Calculated properties

Calculations on fluorite-type Sn$_2$Pt (Fm$\bar{3}$m) with hybrid DFT (HSE06) yield a near-Fermi-level density of states (DOS, window half-width ≈ 0.2 eV) of 0.271 states/eV per atom and a mean Fermi speed of 10.62 10⁵ m/s.
With optB88-vdW, we obtain for rhombohedral GaInSSe$_2$ (R3m) an E$_{form}$ of -0.62 eV atom⁻¹.
Calculations on triclinic TiCu$_2$BaS$_3$Se (P1) with AK13 (remark: doubtful) yield an electron effective mass of 1.54 m_e.
With PET-OMAD-S (machine-learned potential), we obtain for tetragonal PtIr$_3$Ge$_4$ (P4/mmm) a B$_0$ of 188 GPa.
With hybrid DFT (HSE06), we obtain for In2Ga4PSb5 (P3m1) an E$_{form}$ of -0.23 eV atom⁻¹.
With DFT (r2SCAN), we obtain for tetragonal Hg$_2$Cd$_2$MgSe$_5$ (I$\bar{4}$m2) (remark: without LO-TO splitting) an ω$_{max}$(Γ) of 294 1/cm.
With DFT (r2SCAN), we obtain for BaSrZnP2 (Cmc21) a theoretical minimum direct band gap of 1.097 eV.
Calculations on trigonal Zn$_5$MgO$_6$ (P$\bar{3}$m1) (under an applied pressure of 12 GPa) with r2SCAN+D3(BJ)-ATM yield a lowest ω$_{opt}$(Γ) (< 0 if imaginary) of 79.47 1/cm, an average electronic part of the relative permittivity of 4.259, an isotropically averaged refractive index n(λ → ∞) of 2.064 and a double refraction (n$_e$ − n$_o$) of -0.018.
With DFT-PBEsol, we obtain for NiCuAg3 (Cm) (at 8 GPa) a theoretical electronic band gap of 0.00 eV.
With r2SCAN+D3(BJ), we obtain for δ-Sb$_2$Te a lattice parameter a of 4.308 Å, a lattice constant c of 17.78 Å, a calculated density of 6.472 g/cm³, an average distance from each atom to its closest neighbor of 2.981 Å, a shortest bond length from Te to its first coordination sphere of 3.004 Å and a largest Te–ligand distance in the first coordination shell of 3.166 Å. In experiments on it, a = 4.272, c = 17.633 Å.
Calculations on trigonal BiVBaO$_6$ (P312) with PBEsol+U yield an electron effective mass of 0.51 m_e.
With DFT (r2SCAN), we obtain for trigonal AlIn$_2$AsSb$_2$ (P3m1) ((0001) in-plane biaxial strain of -1%) a lowest ω$_{opt}$(Γ) (< 0 if imaginary) of 25.42 1/cm.